Calculated properties

Ni3GeSe4 (I-42m), (100) surface, 10.7 Å film | r²SCAN | E$_{vac}$ − E$_{F}$ 4.90 eV
D024 Pt$_{3}$Ti, (0001) facet, thickness t = 6.7 Å | PBEsol | E$_{vac}$ − E$_{F}$ 5.28 eV [experimental value: Pt3Ti (Pm-3m): work function 5.02 eV (single crystal, (111) face, ultraviolet photoelectron spectroscopy)]
Ni$_{3}$Pt$_{4}$W$_{2}$, (100)-oriented film, thickness t ≈ 8 Å (ordered-cell indices), Co substitution at the outermost Ni sites | HSE06 (remark: doubtful: the result may owe much to the strain of another method's geometry) | E$_{vac}$ − E$_{F}$ 4.29 eV
Nb3Ru4Cu (I4/mmm), (100) surface, 11.0 Å film | r²SCAN | E$_{vac}$ − E$_{F}$ 4.55 eV
ZnAu$_{2}$PtSc$_{4}$ (R$\bar{3}$m, no. 166), (11$\bar{2}$0) facet, thickness t = 9.4 Å | PBEsol | E$_{vac}$ − E$_{F}$ 3.68 eV
RuIn3 (Pnma), (100) surface, 7.3 Å film | r²SCAN | E$_{vac}$ − E$_{F}$ 4.08 eV
VCr2Pt8 (Immm), (001) surface, 5.8 Å film | PBEsol+SOC | E$_{vac}$ − E$_{F}$ 5.07 eV
Sn$_{2}$Pd$_{2}$Y (P4/nmm, no. 129), (100) facet, thickness t = 6.6 Å | rev-vdW-DF2 | E$_{vac}$ − E$_{F}$ 4.27 eV
Au$_{5}$YLa$_{4}$ (P4/mmm, no. 123), (110) facet, thickness t = 5.2 Å | HSE06 | E$_{vac}$ − E$_{F}$ 2.86 eV
TaNbMoP3 (Cm), (010) surface, 9.8 Å film | r2SCAN+SOC | E$_{vac}$ − E$_{F}$ 4.26 eV
Ca3Cu4Si2 (C2/m), (010) surface, 8.0 Å film | SG4 | E$_{vac}$ − E$_{F}$ 3.60 eV
Bi$_{4}$Y$_{5}$Se (I4/m, no. 87), (100) facet, thickness t = 4.8 Å | r2SCAN+D3(BJ)-ATM+SOC | E$_{vac}$ − E$_{F}$ 3.59 eV
V$_{5}$Se$_{4}$ (I4/m, no. 87), (101) facet, thickness t = 12.3 Å | PBEsol | E$_{vac}$ − E$_{F}$ 3.88 eV
FeCr$_{4}$Nb$_{5}$ (P4/mmm, no. 123), (101) facet, thickness t = 6.0 Å | HSE06 | E$_{vac}$ − E$_{F}$ 3.88 eV
Hf$_{5}$S$_{8}$Se$_{2}$, neutral Se vacancy (V$_{\mathrm{Se}}$) in a sheet, calculated in a cell of 30 atoms | LDA | E$_{vac}$ − E$_{F}$ 5.09 eV
NbAu2 (P6/mmm), (10-10) surface, 4.0 Å film | PBEsol | E$_{vac}$ − E$_{F}$ 5.46 eV